Benchmark for C12H7N3OS (Cc)

Volume
- calculated, r2SCAN+rVV10: 10.96 Å³/atom
- measured: 11.36 Å³/atom (100 K, diffraction)
- measured: 11.79 Å³/atom (298 K, diffraction)